* TaAl2 [P63/mmc, hexagonal]: DFT-r2SCAN volume 15.5 Å³ per atom
* PbYCl5 [P21/c, monoclinic]: r2SCAN+rVV10 volume 27.0 Å³ per atom
* NaAlCrF6 [P42nm]: r2SCAN+U volume 11.7 Å³ per atom
* Fe3Pt [Pm-3n, cubic]: DFT-PBE volume 13.2 Å³ per atom [measured: Fe3Pt (Pm-3m): volume 12.97 Å³/atom (diffraction)]
* Sr3NiH2O3 [P4/mmm]: DFT-r2SCAN volume 13.2 Å³ per atom
* CsAu2As [Imma, orthorhombic]: DFT-r2SCAN volume 38.1 Å³ per atom
* CaMg2CdS4 [Pmn21, orthorhombic]: DFT-HSE06 volume 25.3 Å³ per atom
* Rb2SiCl6 [Fm-3m]: r2SCAN+rVV10 volume 25.6 Å³ per atom